wurtzite SiC, shear strain of +2.25% between the [0001] and [1-100] directions
functional: HSE06@PBE
calculated E_g^dir: 5.074 eV
experiment: unstrained SiC (cubic, F-43m): smallest direct gap 6.0 eV (300 K)

Ga2AlP3 [Cmc21], Cmc21 order with 33% unlike pairs
functional: HSE06@PBE
calculated E_g^dir: 2.323 eV

SnSiO4 [Cmmm], +1% isotropic strain within the (001) plane
functional: GW (G0W0@PBE)
calculated E_g^dir: 3.943 eV

CdZn2Te3 [P3m1]
functional: r²SCAN
calculated E_g^dir: 1.377 eV

cubic AlSb
functional: HSE06
calculated E_g^dir: 2.037 eV
experiment: smallest direct gap 2.27 eV (300 K)

BaCaHf2O6 [P4/mmm], same cell size and shape as BaSrHf2O6
functional: HSE06@PBE
calculated E_g^dir: 5.716 eV

B4 MgO, +2.25% isotropic strain within the (0001) plane
functional: r²SCAN
calculated E_g^dir: 3.767 eV
experiment: unstrained MgO (rock-salt, Fm-3m): band gap 8.0 eV (approximate value)

OsPSb [Pmn2_1], same cell size and shape as OsPAs
functional: BLYP
calculated E_g^dir: 1.151 eV

CdZnSn2O6 [R3]
functional: HSE06@PBE
calculated E_g^dir: 2.725 eV

vaterite CaCO3 (Ama2 model), +2% biaxial strain in (001), no Poisson relaxation
functional: PBE
calculated E_g^dir: 4.874 eV

Ba2OTe [R-3m], +1.5% biaxial strain in (11-20), no Poisson relaxation
functional: r²SCAN
calculated E_g^dir: 1.882 eV
experiment: unstrained Ba2OTe (P4/nmm): optical gap 3.0 eV (approximate value)

Mg4SnSiO8 [P2/m]
functional: HSE06@PBE
calculated E_g^dir: 5.062 eV

CdZn3SO3 [Pm], +0.75% isotropic strain within the (001) plane
functional: PBE+D4
calculated E_g^dir: 0.330 eV

Pb4SnSe5 [I4/mmm], +2.4% isotropic strain within the (001) plane
functional: PBEsol
remark: doubtful: the gap is so narrow that the bands may be crossed or inverted
calculated E_g^dir: 0.017 eV

MgCd2Te3 [P3m1], ε = +2.4% along [11-20], all other strain components zero
functional: HSE06@PBE
calculated E_g^dir: 1.678 eV

AlB5N6 [Amm2], at 1 GPa
functional: PBE0@PBE
calculated E_g^dir: 5.430 eV

ilmenite MgSnO3
functional: HSE03
calculated E_g^dir: 4.543 eV

BaSrHf2O6 [P4/mmm]
functional: PBEsol
calculated E_g^dir: 3.796 eV

ZnSnF6 [Pm], +1% isotropic strain within the (100) plane
functional: HSE06@PBE
calculated E_g^dir: 4.059 eV

InGaN2 [Cm], +1.6% uniaxial strain along [100], other dimensions held
functional: PBE0@PBE
calculated E_g^dir: 1.803 eV
experiment: In0.5Ga0.5N (alloy, wurtzite, P63mc): band gap 1.75 eV (film, 295 K, optical absorption)

Pb2SSe, atomically thin sheet
functional: PBEsol
remark: doubtful: the k-points may have missed a band edge, or a crossing of bands
calculated E_g^dir: 0.903 eV

Ge5Si7 [Cm]
functional: LDA
calculated E_g^dir: 0.394 eV

AgBiO2 [P63/mmc]
functional: PBE+D3
calculated E_g^dir: 1.626 eV

YLuO3 [P6_3/mmc]
functional: r²SCAN
calculated E_g^dir: 3.922 eV